crystal & space group & case & method & remark & result & measured \\
\hline
clean (100) surface of TiN & - & O atom (bonded to Mo, and to Ti of the surface; one of 2 alike) of intact adsorbed MoO2Cl2, coverage 0.86 per nm² & RPBE ΔSCF on r²SCAN+rVV10 geometries & not checked against measurements & O 1s XPS chemical shift referenced to O bonded to Mo in the free MoO₂Cl₂ molecule after addition of the adsorbate-free surface's work function -5.77 eV & - \\
a free-standing (111) film of 5 cation layers cut from monoclinic (P21/c) HfO2 & - & with 3 NH3 taken up on each face per 49 Å² cell & PBEsol on r²SCAN+rVV10 geometries & not checked against measurements; sensitive to the arrangement of H & size of the vacuum-level shift from one face to the other 0.01 eV & - \\
YCd3 & Fm-3m & - & DFT-PBEsol & - & unit-cell edge length a 7.047 Å & a = 7.412 Å (diffraction) \\
(101) surface of α-cristobalite SiO₂ with 4.9 Q³ silanols/nm² & - & band of the Si-H stretch of SiH3 bonded to O (3 modes per cell) at the reacting site after the step O-H* + SiH3(NiPr2) → O-SiH3* + HNiPr2, 1.6 nm² cell & DFT-PBEsol & the product may have lower forms & average bond length for the stretching mode 1.497 Å & - \\
clean α-Al₂O₃(0001) & - & F atom (bonded to C; one of 4 alike) of intact adsorbed hexafluoroacetylacetone (enol), coverage 0.73 per nm² & r²SCAN+rVV10 & at best metastable, as a reacted form is lower; a bond of the surface opens & F–C bond length 1.32 Å; height relative to the topmost heavy atom of the surface before adsorption 4.3 Å & - \\
PdOF → PdO + F (gas phase) & - & - & CCSD(T)//ωB97X-D3(BJ) & not checked against measurements & bond dissociation energy (BDE) at 0 K 3.91 eV & - \\
unsupported 8-cation-layer (101) slab cleaved from ferroelectric o-Hf₀.₅Zr₀.₅O₂ (Pca21) & - & polar axis c, Hf and Zr in alternate planes, with 1 × (O replaced by NH) on each face per 37 Å² cell & r²SCAN on r²SCAN+rVV10 geometries & not checked against measurements; includes the effect of the field from its faces' net charge & area-normalized excess energy ΔE/2A (average of both faces, relative to the crystal and free NH₃ and H₂O at 0 K) 2.393 J/m²; energy with respect to the bulk monoclinic (P21/c) phase and isolated NH₃ and H₂O molecules at 0 K 741.7 meV per cation; E_sub per O replaced by NH (referenced to the clean slab, NH₃ consumed, H₂O formed, negative if favored) 1.015 eV & - \\
Cu(111) (clean surface) & - & reaction [C4H9O3P]H* + RuO4 → [C4H9O3P]ORuO2(OH)* at a full inhibitor layer of butylphosphonic acid (bound by BuPO3H2 → PC4H10O3* + ½ H2; 5.4 per nm²), 1.48 nm² cell, gas at 10 Pa & transition-state theory on optB88-vdW//r²SCAN+rVV10 & not checked against measurements; the adsorbed precursor is ionized, so this holds only at about one per cell; with estimated vibrations & log₁₀ of the net reaction rate per surface site (s⁻¹) at 150 °C, side reactions ignored -6.4; log₁₀ of the net reaction rate per surface site (s⁻¹) at 250 °C, side reactions ignored -5.1; log₁₀ of the net reaction rate per surface site (s⁻¹) at 350 °C, side reactions ignored -4.3 & - \\
Nb3B4 & Immm & r2SCAN structure, axes a < b < c & LAK & - & product of bulk resistivity and electron mean free path for current along a, with constant mean free path 8.82 ×10⁻¹⁶ Ω m²; b-axis ρ₀λ figure of merit in the constant-mean-free-path approximation 11.1 ×10⁻¹⁶ Ω m²; (ρ₀λ)_c, constant mean free path 12.7 ×10⁻¹⁶ Ω m²; ρλ product (constant mean free path, from the direction-averaged conductivity) 10.6 ×10⁻¹⁶ Ω m² & - \\
Ni2Si & Pnma & 0.2 at.% excess Ni & r²SCAN + transition-state theory with r²SCAN vibrations & this method missed its lab check on diffusion in compounds; a lower path may exist & E_a of Ni net-transport diffusivity (not tracer) at 300 °C, ∥ c 2.29 eV; log10 of the mass-transport (non-tracer) diffusion coefficient of Ni along the c axis in cm²/s at 100 °C -32.0; log10 of the mass-transport (non-tracer) diffusion coefficient of Ni along the c axis in cm²/s at 300 °C -21.2; log10 of the mass-transport (non-tracer) diffusion coefficient of Ni along the c axis in cm²/s at 400 °C -18.2; D_0,c(Ni), net-transport diffusivity, not tracer 0.08 cm²/s; c-axis diffusion activation volume of Ni for net transport, not tracer diffusion 0.85 atomic volumes & - \\
Si–O bond-breaking reaction of water with SiF₃-OSi(OH)₃ (a cluster mimicking SiO₂) promoted by aqueous ethane-1,2-diamine & - & 3 further explicit waters, etchant at 1 mol/L, an alternative to the lowest path found, associative path & PBE0-D3(BJ)/SMD//B3LYP-D4 & this method missed its lab check & Δ‡G at 25 °C (greatest increase from the reactants or any preceding local minimum) 47.0 kJ mol⁻¹ & - \\
2-atom Mo cluster on bare Si0.5Ge0.5(100), with buckled dimers (p(2×2)) & - & lowest heaped or upright form & r²SCAN+rVV10 & may include a change of the surface itself; an atom lies within the surface & r_min(Mo-Mo) within the cluster 2.15 Å; distance to the nearest surface Si atom 2.60 Å; net atomic charge summed over the cluster, Bader method 0.91 e; Σm_Hirshfeld over the cluster atoms (spin only) 1.3 μB; cluster–substrate binding energy excluding the relaxation of the detached cluster (positive = bound) 5.15 eV & - \\
ion-pair production in the gas phase (e + OCH₂CF₃ → CF₃CHO⁺ + H⁻ + e) & - & parent molecule: 2,2,2-trifluoroethoxyl radical & PBE0-D3(BJ)//ωB97X-D3(BJ) & not checked against measurements & thermochemical threshold at 0 K 11.46 eV & - \\
N in place of O at the 180° domain wall on (010) in polar orthorhombic (Pca21) HfO2 & - & with the tetragonal pattern reversed and the polar layers in register, which is locally Pbca, at +1% biaxial strain across the polar axis, charge -1, defect at (0.25, 0.75, 0.25) of the non-polar parent's cell, 3-fold O site, one defect per 53 Å² of wall, wall moving with oxygen crossing the cation plane & LDA on r²SCAN+rVV10 geometries & not checked against measurements & pristine-wall migration barrier for the same area of wall 0.855 eV & - \\
HfSiO4 & I41/amd & vacancy of Si, charge -3, spin 1/2, about Cs symmetry, nucleus: Hf with 8 O at 1.97 to 2.42 Å, 2.13 Å from the atom with the most spin & DFT-HSE06 & this charge is never the stable one & spin density integrated over the atom's Voronoi cell -0.006 electrons; integrated d spin density inside the atomic PAW sphere -0.007 electrons & - \\
Si & - & O-In pair (Oᵢ–In_Si), charge 0, Cs symmetry, atom: the defect's O, with 2 Si as neighbours & DFT-r2SCAN & - & ∠(Si–O–Si) 155 degrees & - \\
hexagonal Ru & P6₃/mmc, hexagonal & Ag on Ru's site at the top of the slip by 1/3[1-100] on (0001) & PBEsol on r²SCAN geometries & not checked against measurements; the reference site may not be converged & segregation energy at the site closest to the fault plane (negative = bound) -0.705 eV & - \\
low-density a-InGaZnO₄ model with ρ = 5.53 g·cm⁻³ & - & Zn atom (bonded to 5 O; 3.89 Å from the defect) at an O vacancy (charge 0; the missing O was bonded to 2 In, 1 Ga and 1 Zn; nearest metals Zn at 1.5 Å, Ga at 1.6 Å, In at 2.3 Å, In at 2.6 Å and Zn at 3.8 Å) & DFT-r2SCAN & such values missed their lab check; a learned potential made the glass & ⁶⁷Zn NQCC (C_Q) -19.3 MHz; quadrupole asymmetry parameter η 0.02 & - \\
gas-phase FeH(CO)₃⁺ production via e⁻ + FeH(CO)₄ → FeH(CO)₃⁺ + CO + 2e⁻ & - & - & ωB97M-V//ωB97X-D3(BJ) & not checked against measurements; far from the other functionals & thermochemical threshold at 0 K 8.64 eV & - \\
Si₃N₄ (amorphous, 4.3 NH₂ + 4.3 NH per nm²) & - & Cl atom (bonded to Al; one of 3 alike) of intact adsorbed AlCl3, coverage 0.86 per nm² & r²SCAN+rVV10 & one small patch, and a learned potential made the glass; the surface is metastable, as it has a lower form & Cl–Al bond length 2.14 Å; height relative to the topmost heavy atom of the surface before adsorption 1.3 Å & - \\
the aqueous cleavage of the Ge-Si bond of Ge(SiH3)(OH)2-SiH3 (a cluster model of SiGe) by water & - & 3 further explicit waters, in pure water, associative path & ωB97M-V/C-PCM//B3LYP-D4 & this method missed its lab check & Gibbs free energy of association of the separated reactants into the reactant complex at 25 °C 7.5 kJ mol⁻¹; G_rel of the 1st intermediate (adduct, T = 25 °C, referenced to separated reactants) 104.7 kJ mol⁻¹; Gibbs free energy of TS2 (Ge–Si bond cleavage) relative to the separated reactants at 25 °C 165.3 kJ mol⁻¹; ΔG(IM2) relative to isolated reactants (bond cleaved, new group on central atom, T = 25 °C) 159.4 kJ mol⁻¹; relative Gibbs energy of the post-reaction complex (25 °C, separated reactants as zero) -13.8 kJ mol⁻¹ & - \\
Si–N bond cleavage in Si(OH)₃-N(SiH₃)₂ (a silicon nitride cluster model) by OH⁻ with N(CH₃)₄⁺ in aqueous solution & - & 3 further explicit waters, etchant at 1 mol/L, its parts already together, associative path & ωB97M-V/C-PCM//B3LYP-D4 & this method missed its lab check; ωB97M-V's Si-N barriers are far below those from measured etch rates & Δ‡G at 25 °C (greatest increase from the reactants or any preceding local minimum) 75.8 kJ mol⁻¹; log10 of the per-bond transition state theory rate in s⁻¹ at 25 °C with 1 M preformed etchant complex -0.5 & - \\
wurtzite AlN doped with 33.3% Sc on the cation sites & - & (0001) film at -2% biaxial strain, one quasi-random Al32Sc16N48 cell, single domain & DFT-PBEsol & not checked against measurements & elastic stiffness constant C11 311 GPa; elastic stiffness constant C12 159 GPa; elastic stiffness constant C13 136 GPa; elastic stiffness constant C33 241 GPa; elastic stiffness constant C44 82 GPa & - \\
Al₂O₃ on InGaZnO₄ (both amorphous) & - & O atom (bonded to 3 Al at 1.79 to 1.81 Å; 2.8 Å from the defect's centre; 1.5 Å into the amorphous Al2O3 from the interface) at an O vacancy with added N (charge -1; 0.1 Å into the amorphous InGaZnO4 from the interface) in a stack & r²SCAN ΔSCF on HSE06 geometries & atoms' shifts narrowly missed their lab check; one small model of the interface; includes a wider rearrangement of the stack & O 1s core-level shift relative to the same atom in the defect-free structure -0.45 eV & - \\
gas-phase EI fragmentation RuH₄ + e⁻ → [RuH₃]⁺ (rearrangement ion) + H + 2e⁻ & - & - & ωB97M-V//ωB97X-D3(BJ) & not checked against measurements & thermochemical threshold at 0 K 10.52 eV & - \\
self-trapped holes (a peroxide at charge +2) in amorphous In-Ga-Zn oxide (In:Ga:Zn = 1:4:1) & - & charge +2, as a peroxide ion, with O bonded to Zn at 2.00 Å, In at 2.17 Å, and O bonded to Ga at 1.90 Å, Ga at 1.94 Å & DFT-r2SCAN & a learned potential made the glass & O–O bond distance 1.468 Å; highest harmonic wavenumber of the defect with the host atoms frozen 914 cm⁻¹; average Bader effective charge of the O in question -0.71 e & - \\
gas-phase dissociative electron attachment e⁻ + InCl(NEtMe) → InCl + NEtMe⁻ & - & - & CCSD(T)//ωB97X-D3(BJ) & not checked against measurements & thermochemical threshold at 0 K -0.12 eV & - \\
dissociative electron capture by gaseous WHCl₃ to give WHCl₂⁻ and atomic chlorine & - & - & ωB97M-V//ωB97X-D3(BJ) & not checked against measurements & thermochemical threshold at 0 K 2.49 eV & - \\
SiO₂/Si(110) & - & Si atom (bonded to 3 O at 1.62 to 1.64 Å and 1 Si at 2.41 Å; 1.2 Å from the defect's centre; 2.6 Å into the amorphous SiO2 from the interface) at an O vacancy (charge 0; 3.4 Å into the amorphous SiO2 from the interface) in a stack & HSE06 ΔSCF & atoms' shifts narrowly missed their lab check; one small model of the interface; the frozen core made Si's shifts 12% too large in test molecules & Si 2p core-level shift relative to the same atom in the defect-free structure -0.53 eV & - \\
extra Cu atom in low-density amorphous SiO₂ & - & charge -1, Fermi level at mid-gap, mean over cells' lowest sites & PBEsol on r²SCAN geometries & not checked against measurements; the glass is a bond-switching model & insertion energy relative to bulk Cu 4.36 eV; solution energy referenced to the isolated Cu atom 0.28 eV & - \\
Zn-doped polar orthorhombic ZrO₂ (Pca2₁) with Zn on 9.38% of cation sites and charge-compensating vacancies on 4.69% of O sites & - & stress-free, one quasi-random Zr29Zn3O61 cell, single domain, axis 1 the long one and 3 along the polarization as counted from fluorite & DFT-r2SCAN & not checked against measurements & piezoelectric stress constant e33 -0.84 C/m2; piezoelectric stress constant e31 -1.00 C/m2; piezoelectric stress constant e32 -1.31 C/m2; piezoelectric stress constant e15 -0.19 C/m2; piezoelectric stress constant e24 0.59 C/m2 & - \\
N_O defect in a-In-Zn-O (In/Zn = 1/5) & - & at an O site originally bonded to Zn at 1.93 Å, Zn at 1.99 Å, Zn at 2.04 Å, Zn at 2.07 Å, Fermi level at the conduction band minimum, against ½N2 and ½O2 & DFT-r2SCAN & a learned potential made the glass; not checked against measurements, and a related check on crystals missed; one site in one model; in a larger cell the conduction band may take its electrons & E^f (q = +1) 4.88 eV; E^f (q = -1) 4.61 eV & - \\